{"formula": "MnFe2Ni3", "sg": "Amm2", "case": "(110) surface, 7.4 Å film", "xc": "HSE06", "net magnetization [μB/atom]": 2.07}
{"formula": "Nb8Sn", "sg": "No. 139", "case": "(110) surface, 13.9 Å film", "xc": "r2SCAN", "specific surface energy [J/m²]": 2.61}
{"formula": "La2RhNiB2N2", "sg": "No. 115", "xc": "r2SCAN+rVV10", "average DOS within approximately ±0.4 eV of the Fermi level [states/eV per atom]": 0.276}
{"formula": "CuInSi2O6", "sg": "R3", "case": "B substituting for Si (site 1 of 2), 1 in 8", "xc": "r2SCAN", "energy of substitution [eV]": 2.78}
{"formula": "gallium tantalate", "sg": "No. 60", "case": "(010) surface, 11.6 Å film", "xc": "r2SCAN", "specific surface energy [J/m²]": 1.24}
{"formula": "In2Al5Sb7", "sg": "No. 44", "case": "neutral Sb monovacancy (site 1 of 4), 28-atom cell", "xc": "HSE06", "remark": "doubtful: a missing or small moment may come from starting with too little spin, or none", "calculated occupied-unoccupied gap [eV]": 0.000, "net spin magnetisation per cell [μB]": 0.000, "maximum site-projected spin moment [μB]": 0.000}
{"formula": "W5Mo", "sg": "C2/m", "case": "(110) surface, 12.0 Å film", "xc": "optB88-vdW", "workfunction [eV]": 4.26}
{"formula": "Ga3AlAs2Sb2", "sg": "Pm", "case": "Zn substituting for Ga (site 3 of 3), 1 in 12", "xc": "r2SCAN", "energy of substitution [eV]": 0.51}
{"formula": "Ga2SeS", "sg": "No. 160", "case": "two-dimensional structure, 1 layer", "xc": "r2SCAN+D3(BJ)", "enthalpy of formation [eV atom⁻¹]": -0.69}
{"formula": "SrPtAuAl5", "sg": "Imm2", "case": "(100) surface, 8.2 Å film", "xc": "HSE06", "calculated Eg [eV]": 0.00}
{"formula": "LiVN2", "sg": "I-42d", "case": "neutral Li vacancy, 40-atom cell", "xc": "r2SCAN", "mean outward displacement of first-shell atoms from the defect site [Å]": 0.100, "maximum displacement of a host atom from its unrelaxed position [Å]": 0.101}
{"formula": "Ti4Pd4Zn", "sg": "I4/mmm", "case": "(001) surface, 3.8 Å film", "xc": "r2SCAN", "specific surface energy [J/m²]": 1.85}
{"formula": "lithium oxide", "sg": "No. 136", "case": "(001) surface, 9.2 Å film", "xc": "GW (G0W0 from PBEsol)", "calculated Eg [eV]": 5.39, "experimental value": "bulk Li2O (Fm-3m): optical gap 6.6 eV (optical absorption)"}
{"formula": "Sc3Ru2PdIn3", "sg": "P-62m", "case": "(10-10) surface, 19.8 Å film", "xc": "r2SCAN", "mean NN distance [Å]": 2.721, "geometric slab thickness excluding atomic radii [Å]": 17.94, "minimum interatomic distance [Å]": 2.517}
{"formula": "Ag2SiTe3", "sg": "No. 9", "case": "(010) surface, 13.3 Å film", "xc": "HISS+SOC", "electron affinity χ [eV]": 4.48}
{"formula": "Hf3PtS4Se4", "sg": "No. 8", "case": "neutral Se monovacancy (site 3 of 4), 24-atom cell", "xc": "r2SCAN+D3(BJ)", "mean outward displacement of first-shell atoms from the defect site [Å]": 0.213, "maximum displacement of a host atom from its unrelaxed position [Å]": 0.480}